Simulation summary

## Br1 N1 Th1 [P4/nmm], -1% (001) biaxial strain
DFT (r2SCAN) results
remark: without LO-TO splitting
highest phonon wavenumber at q = 0 (without LO–TO splitting): 595 cm⁻¹

## CsCl-type RuAl, -4.5% strain applied along the [111] axis
DFT (r2SCAN) results
length of lattice vector a: 2.960 angstrom
density: 8.216 g/cm³
mean distance to the closest neighbouring atom: 2.466 angstrom
shortest Al–neighbor distance in the first coordination shell: 2.466 angstrom
largest Al–ligand distance in the first coordination shell: 2.595 angstrom
avg. transverse strain ε_T: 1.087 %
experimental value: unstrained RuAl (Pm-3m): a = 2.992 Å (diffraction); unstrained RuAl (B2, Pm-3m): density 7.95 g/cm³